Calculated properties

| formula | space group | system | functional | theoretical energy band gap [eV] | experiment |
|---|---|---|---|---|---|
| CdMgTe$_{2}$ | P3m1 | biaxially strained by -1.6% in the (0001) plane | PBE+D3(BJ) | 1.4 | - |
| Co$_{11}$Mo$_{2}$NiTa$_{2}$ | Amm2 | biaxially strained by -2.25% in the (001) plane | DFT-PBE | 0.0 | - |
| B1 barium sulfide | - | pressure: 0.5 GPa | PBEsol+D3 | 2.2 | BaS (rock salt, Fm-3m) at ambient pressure: band gap = 3.8 eV (indirect) |
| beta-NaFeO2-type zinc germanium nitride | - | - | DFT-PBEsol | 1.7 | band gap = 3.2 eV |
| Al$_{4}$W | Cm | uniaxially strained by +0.5% along [001] | DFT (r2SCAN) | 0.0 | - |
| FeH$_{4}$Ni | Cmmm | - | optB88-vdW | 0.0 | - |
| Cl$_{2}$K$_{2}$Na$_{2}$O | I4/mmm | with the lattice vectors of K$_{2}$Na$_{2}$OBr$_{2}$ | DFT (r2SCAN) | 1.5 | - |
| sodium bismuth sulfide (NaBiS$_{2}$) | I4$_{1}$/amd | - | hybrid DFT (HSE06) | 1.3 | NaBiS2 (alloy, Fm-3m): band gap = 1.4 eV (nanostructure, optical absorption) |